DFT results

formula & space group & case & method & result & expt. \\
\hline
tetragonal potassium azide & - & - & DD-RSH-CAM & theoretical excess of the least direct gap over the band gap by DD-RSH-CAM 0.00 eV & - \\
Ca2FP & No. 59 & - & AFQMC on the volume (with the RPA's size correction) & bulk modulus by AFQMC 58 GPa; volume by AFQMC 21.30 Å³ per atom; correction by AFQMC to the volume 0.5 % & - \\
B6HfTa2(11-21) surface & No. 191 & - & r²SCAN & surface energy 2.0 J/m² & - \\
Ca4NiZn3 & No. 25 & - & r²SCAN & density 3.45 g/cm³; energy above competing phases 17 meV/atom; cohesive energy 2.38 eV/atom; states at Fermi level 0.67 per eV per atom & - \\
OSc2Se2 & No. 12 & - & r²SCAN & bulk modulus 67 GPa & - \\
YCoSn & Pnma & - & r²SCAN & growth of the moments for 1% more volume 1.03 % & - \\
Bi3CuTi5 & No. 193 & - & r²SCAN & shear modulus 63 GPa; Young's modulus 158 GPa & - \\
Al3Fe6Mn & No. 11 & - & r²SCAN & formation energy -0.1 eV per atom & - \\
cubic cobalt zirconium hexafluoride & - & - & r²SCAN & largest atomic moment 2.64 μB; magnetisation 0.00 T & - \\
Zn3(BO3)2 & C2/c & - & an optimally tuned hybrid with spin-orbit coupling & theoretical band gap 6.4 eV & - \\
Al2As2Ca & No. 166 & - & r2SCAN+rVV10 & formation energy -0.8 eV per atom & - \\
RbS2Sc & No. 166 & - & r²SCAN & shear modulus 33 GPa; Young's modulus 81 GPa & - \\
Gd3NbO7 & Cmcm & - & r²SCAN & density 7.57 g/cm³; energy above competing phases 16 meV/atom; cohesive energy 7.03 eV/atom & - \\
AlC3Ta4 MAX phase & - & compare: mixture & PBEsol & volume in PBEsol 12.61 Å³ per atom; formation energy in PBEsol -0.650 eV per atom & volume = 12.64 Å³/atom (293 K, diffraction) \\
Mg6O8Si & No. 225 & - & r2SCAN+rVV10 & volume 9 Å³ per atom & - \\
ordered PbZr0.4Ti0.6O3 & No. 25 & - & r2SCANh & formation energy -2.6 eV per atom & - \\